Computed values

PtCu3 (R-3m) / r2SCAN+D3(BJ)-ATM / formation energy -0.1 eV/atom; vs measured: PtCu3 (Pm-3m): formation enthalpy -43.2 kJ/mol
Co3Ni4Cu (P4mm) / r2SCAN / formation energy 0.0 eV/atom
PuRu (Pm-3m) / mBEEF (remark: doubtful: it includes the strain energy of another functional's geometry) / formation energy -0.3 eV/atom
Zr2Pt2GaBi (No. 122) / r2SCAN+D3(BJ)-ATM / formation energy -1.0 eV/atom
BaIr4Ge6 (No. 121) / SevenNet-0 (machine-learned potential) / formation energy -0.5 eV/atom
La2S3 (No. 167) / rSCAN / formation energy -2.5 eV/atom; vs measured: La2S3 (phase not stated): formation enthalpy -2.4978 eV/atom (298 K)
Ca3SnPb2Hg3O6Cl6 (No. 8) / PBEsol / formation energy -1.6 eV/atom
La5PtZn4 (No. 123) / PET-OMat-S (machine-learned potential) / formation energy -0.5 eV/atom
Co3NiS8 (C2/m) / PET-OMat-S (machine-learned potential) (remark: doubtful: it includes the strain energy of another functional's geometry) / formation energy -0.3 eV/atom
ordered Sr0.5Ca1.5Zn (No. 99) / PET-MAD-S 1.6 (machine-learned potential) / formation energy -0.1 eV/atom
BiGaSnTe (R3m), sheet, 1 layer / r2SCAN (remark: doubtful: it includes the strain energy of another functional's geometry) / formation energy -0.1 eV/atom
Ni4Co2AuIn3 (Pm) / PBEsol / formation energy 0.1 eV/atom
PtAg3HgCu3 (No. 47) / r2SCAN+SOC (remark: doubtful: it includes the strain energy of another functional's geometry) / formation energy 0.1 eV/atom
KLi2Au3P2 (No. 166) / PBEsol / formation energy -0.4 eV/atom
Co2IrCu3Al3 (No. 42) / MS1 (remark: doubtful: it includes the strain energy of another functional's geometry) / formation energy -0.3 eV/atom
HfAu4Hg (No. 12) / PBEsol / formation energy -0.3 eV/atom
ordered Ta2W2.5Mo0.5 (No. 123) / PET-MAD-S 1.6 (machine-learned potential) / formation energy -0.1 eV/atom
CoCuAl2 (No. 225) / r2SCAN / formation energy -0.3 eV/atom
PtSSe (No. 166) / rVV10 / formation energy -0.4 eV/atom
Mg3Y2Au4 (No. 164) / r2SCAN / formation energy -0.7 eV/atom
Ru4FeAl5 (P4/mmm) / r2SCAN (remark: doubtful) / formation energy -0.6 eV/atom
Cs4Sb2O5 (No. 8) / LAK / formation energy -1.8 eV/atom
RaSr2F6 (No. 139) / HSE06 / formation energy -4.0 eV/atom
La4ZrTi3Si4 (I-42m) / PET-OMAD-S (machine-learned potential) / formation energy -0.6 eV/atom
YNbSi (No. 129) / LDA (remark: doubtful: it includes the strain energy of another functional's geometry) / formation energy -0.7 eV/atom
In2GaAl2As5 (No. 44) / r2SCAN+D4 / formation energy -0.5 eV/atom
Bi2Sb2S3Te3 (P2/m), sheet, 1 layer / r2SCAN+D3(BJ) / formation energy -0.2 eV/atom
MgCd8 (No. 139) / HSE06 / formation energy 0.0 eV/atom
Mg4Pd5Bi4 (R3m) / r2SCAN+SOC (remark: doubtful: it includes the strain energy of another functional's geometry) / formation energy -0.4 eV/atom
SrCa4MgO6 (No. 12) / r2SCAN / formation energy -3.1 eV/atom
CuAsO4 (I41md) / optB88-vdW / formation energy -0.8 eV/atom
Ti2NiAl (No. 139) / PET-OMat-S (machine-learned potential) / formation energy -0.4 eV/atom